PET-OMat-S (machine-learned potential) gives La2CoSi (R3m, no. 160) a heat of formation of -0.49 eV per atom.
r²SCAN gives Ba3Be2As4 (C2/m) a mass per unit volume of 5.074 g/cm^3, a mean NN distance of 2.657 angstrom, an a-axis length of 16.68 angstrom, a cell parameter along the b axis of 4.361 angstrom, a unit-cell edge length c of 7.253 angstrom and a conventional unit-cell parameter β of 115.2 °.
rigid-ion Morse (force field) predicts that Mg4Zn3O7 (I4/mmm, no. 139) has a GH of 105.6 GPa, an E_VRH of 264.2 GPa, a stiffness matrix element C11 of 320.2 GPa, a stiffness matrix element C12 of 95.23 GPa, a stiffness matrix element C13 of 112.2 GPa and a stiffness matrix element C33 of 308.9 GPa.
r²SCAN gives Fe2CoGe (P4/mmm, no. 123) (+0.5% biaxial strain in the (100) plane) a magnetic moment of 1.83 μ_B/atom. Measurements on unstrained Fe2CoGe (F-43m) find a saturation moment per atom of 1.25 μB (polycrystal, 5 K, SQUID magnetometry at 5 T).
rev-vdW-DF2 gives chalcopyrite copper gallium sulfide (I-42d, no. 122) a calculated energy gap of 0.45 eV. Experiment gives it a band gap of 2.46 eV (single crystal, 110 K, direct, A transition, E parallel c, stoichiometric yellow crystal, reflection).
TASK predicts that LuZnPO (R-3m, no. 166) (-1.6% uniaxial strain along [1-100]) has a calculated energy gap of 1.86 eV.
HSE predicts that chalcopyrite magnesium silicon arsenide (+5.4% shear strain between [001] and [100]) has a calculated energy gap of 1.67 eV. In experiments on unstrained MgSiAs2 (I-42d), the band gap is 1.83 eV.
r²SCAN gives ScNiAs (F-43m) (on the lattice of ScPdAs) a lowest q = 0 optical phonon frequency ν_opt (minus sign if imaginary) of 145.2 cm⁻¹.
HSEsol predicts that rock-salt zirconium carbide (+1% uniaxial strain along [111]) has a calculated energy gap of 0.00 eV.
HSE predicts that CdZnS2 (P3m1) has a calculated energy gap of 2.36 eV.
GGA-PBEsol predicts that AgAlS2 (P-4m2) (at 1.5 GPa) has a volume per atom of 20.3 Å³/atom. Experiment gives AgAlS2 (P3m1) at ambient pressure a volume of 18.14 Å³/atom (diffraction).
HISS gives Rb2ZrClI3Br2 (Cm, no. 8) a volume per atom of 39.9 Å³/atom.
GGA-PBEsol predicts that NaAg2BiBr3Cl3 (P1, no. 1) has a volume per atom of 27.5 Å³/atom.
r2SCAN+SOC gives Mg2PtZn (P4/mmm, no. 123) an electronic DOS in a window of about ±0.2 eV centered on the Fermi energy of 0.290 states/eV per atom.
HSE predicts that tetragonal lanthanum vanadate has a calculated energy gap of 4.55 eV. Experimentally, LaVO4 (monoclinic monazite, P21/c) has a band gap of 3.5 eV (powder).
r²SCAN gives Mg4SeTe3 (R3m) a heat of formation of -1.14 eV per atom.